Calculations on a (100) film of CoCu2Al4 (about 12 Å thick (on the ordered crystal's own axes)) with optB88-vdW yield an E_vac − E_F of 4.3 eV.
Calculations on a neutral vacancy on the indium sublattice (site 2 of 3) in In3Ga4P6As in Cm, No. 8 (28-atom cell) with r2SCAN meta-GGA yield a calculated largest eigenvalue gap in the neighborhood of the Fermi level of 1.211 eV and a calculated HOMO-LUMO energy gap ΔE_HL of 0.000 eV.
Calculations on a neutral vacancy on the gold sublattice in LiLa2AuO2Se2 in P-4m2, No. 115 (32-atom cell, from the pure elements) with r2SCAN meta-GGA yield a defect formation energy of 0.2 eV.
Calculations on a (100) film of Ti2Pt2In (about 7 Å thick (on the ordered crystal's own axes), with Cu for the outermost Pt) with HSEsol yield a calculated band-gap energy of 0.0 eV.
Calculations on a neutral Ag-on-Al antisite (site 2 of 2) in Ag2Al in P-62m (27-atom cell, Al-rich) with HSE06 hybrid DFT (remark: doubtful: it includes the strain energy of another functional's geometry) yield a defect formation energy of -0.1 eV.
With r2SCAN meta-GGA, we obtain for the (1 0 1) surface of Rh5AgIn4 in P4/mmm, No. 123 (9.4 Å film) a nearest-neighbor distance averaged over all atoms of 2.677 Å, a film thickness (nucleus to nucleus) of 8.591 Å and a shortest interatomic distance of 2.589 Å.
Calculations on the (100) surface of B2NP in Pmn21 (7.2 Å film) with GW (G₀W₀@PBEsol) yield a calculated minimum vertical band gap of 3.416 eV.
With r2SCAN meta-GGA, we obtain for oxygen-site nitrogen (site 1 of 2) in Ba2Ir3O9 in I23, No. 197 (1 in 18) a ΔE_sub of 3.1 eV.
With DFT (PBEsol), we obtain for a neutral O vacancy (next to 1 Bi and 2 Cu) in Cu2Bi5O12 in C2/m (38-atom cell, from the pure elements) a defect formation energy of -0.3 eV.
Calculations on copper-site cobalt (next to 2 Al, 6 Cu, 2 Nb and 2 Ta) in TaNbCu3Al3 in P4mm, No. 99 (1 in 12) with r2SCAN meta-GGA yield a ΔE_sub of 0.0 eV.
With HSE06 hybrid DFT, we obtain for indium-site zirconium (site 2 of 3) in Ag3CuIn4Te8 in P-4, No. 81 (1 in 8) a calculated largest eigenvalue gap in the neighborhood of the Fermi level of 0.632 eV, a calculated HOMO-LUMO energy gap ΔE_HL of 0.461 eV, a total spin magnetic moment of the cell of 1 Bohr magnetons and a maximum atom-resolved spin moment of 0.636 Bohr magnetons.
Calculations on the (1 0 0) surface of SrAu2Al2 in P4/nmm, No. 129 (8.9 Å film) with DFT (PBEsol) yield a DOS within ~0.2 eV of E_F of 0.499 states/eV per atom.
With rMS-RPBEl, we obtain for the (1 1 0) surface of TaRuFeAl in F-43m, No. 216 (17.0 Å film) (remark: doubtful: it includes the strain energy of another functional's geometry) a surface energy σ of 3.0 J/m².
With r2SCAN meta-GGA, we obtain for selenium-site arsenic in ordered Mg0.5Cd0.5Se in P-4m2, No. 115 (1 in 16) a ΔE_sub of 2.7 eV.
With r2SCAN+D3(BJ), we obtain for AlPS4 in C2/m a mean atomic volume of 20 Å3/atom. When AlPS4 (P222) is measured, the volume is 23.99 Å³/atom (diffraction).
With optB86b-vdW, we obtain for Mg2Y3In in P-3m1, No. 164 a DOS within ~0.2 eV of E_F of 0.939 states/eV per atom.